Calculated properties

Calculations on orthorhombic Bi2Ca(001) (Cmcm, no. 63) (11.3 Å film) with DFT (r2SCAN) yield a γ_surf of 0.6 J m-2. With DFT (LDA), we obtain for the point defect Ge(Al) in rhombohedral AlBiIn3Sb3 (R3m, no. 160) (1 in 4) (remark: doubtful: it includes the strain energy of another functional's geometry) a substitution energy of 0.9 eV. Calculations on V substituting for Ti in HfTiS4 (P3m1) (1 in 4) with PBE0 (remark: doubtful: the k-mesh, or the interpolation on it, may be too coarse) yield a theoretical width of the largest electronic gap close to E_F of 0.715 eV and a theoretical HOMO-LUMO energy gap ΔE_HL of 0.715 eV. Calculations on monoclinic ordered W0.25Mo0.75Te1.5S0.5 (Pm, no. 6) with rev-vdW-DF2 yield a ΔH_f of -0.4 eV per atom. With DFT-PBE, we obtain for the point defect In(Si) in B20 NiSi (25% In) an a-axis lattice constant of 4.683 Å, a doped-site bond distance d_avg, averaged over the 7 nearest neighbours of 2.612 Å and a volume change per atom of 11.00 %. Calculations on the (11-20) surface of Pb5S3SeTe (R3m) (4.3 Å film) with DFT (LDA) yield a VBM depth below vacuum of 5.1 eV. With MACE-MPA-0 (machine-learned potential), we obtain for the point defect V(Sb)^{0} (site 2 of 7) in triclinic Al2Ga4InSb7 (P1, no. 1) (28-atom cell, from the pure elements) an E_form of 1.8 eV. Calculations on wurtzite AlP(10-10) (P6_3mc, no. 186) (16.7 Å film) with DFT (r2SCAN) yield a γ_surf of 0.9 J m-2. Calculations on a (10-10) surface slab of CrTe (about 10 Å thick) with DFT-PBEsol yield a work function φ of 4.6 eV. Calculations on rhombohedral ordered InP0.8Sb0.2(11-20) (R3m, no. 160) (4.2 Å film) with DFT-PBEsol yield a γ_surf of 0.5 J m-2. Calculations on triclinic Ga5N2SbAs2 (P1, no. 1) with optB88-vdW (remark: doubtful: it includes the strain energy of another functional's geometry) yield a ΔH_f of -0.2 eV per atom. With mBJ, we obtain for the point defect V(Sb)^{0} in hexagonal Na3Sb (P6_3/mmc, no. 194) (24-atom cell) a total spin magnetic moment of the cell of 1 μB and a largest single-site spin moment (m_max) of 0.019 μB. Calculations on an atomically thin sheet of monoclinic ReMoW2S8 (Pm, no. 6) (1 layer) with DFT-PBEsol (remark: doubtful: it includes the strain energy of another functional's geometry) yield a ΔH_f of -0.8 eV per atom. Calculations on the (110) surface of RuFeCoSi (F-43m) (4.0 Å film) with DFT (LDA) yield a work function φ of 5.1 eV. With PET-OMat-S (machine-learned potential), we obtain for Mn substituting for Ti in C54 TiSi2 (Fddd) (1 in 12) a substitution energy of 1.0 eV. With DFT-PBEsol, we obtain for the point defect Zn(Al) (site 1 of 2) in monoclinic Al2B3N5 (Cm, no. 8) (1 in 6) (remark: doubtful) a substitution energy of 3.6 eV. With SevenNet-0+D3(BJ) (machine-learned potential), we obtain for monoclinic NaCO2(001) (P2_1/c, no. 14) (15.6 Å film) a γ_surf of 1.5 J m-2. With PBE+D3(BJ), we obtain for the point defect V(Sn)^{0} in hexagonal ReSnS4 (P-6m2, no. 187) (24-atom cell, from the pure elements) an E_form of 3.1 eV. In experiments on MgO (Fm-3m), the volume is 9.34 Å³/atom (diffraction). With DFT-PBEsol, we obtain for zinc-blende MgO a mean atomic volume of 12 Å³ per atom. With PET-OMat-S (machine-learned potential), we obtain for orthorhombic TiSi(010) (Cmmm, no. 65) (4.2 Å film) a γ_surf of 1.0 J m-2. With r²SCAN+D3(BJ)-ATM, we obtain for orthorhombic Si2GeN4 (Imma, no. 74) an average electronic part of the relative permittivity of 5.326. Calculations on W2S3Se (Pmn21) with PBE0 yield a theoretical width of the largest electronic gap close to E_F of 2.208 eV and a theoretical HOMO-LUMO energy gap ΔE_HL of 2.208 eV. Calculations on tetragonal AgTi(100) (P4/nmm, no. 129) (7.1 Å film) with DFT (r2SCAN) yield a density of states N(E) averaged over approximately E_F ± 0.2 eV of 0.807 states/eV per atom. With DFT-PBEsol, we obtain for tetragonal FeAgAs(001) (P4/nmm, no. 129) (12.2 Å film) (remark: doubtful) a density of states N(E) averaged over approximately E_F ± 0.2 eV of 0.515 states/eV per atom.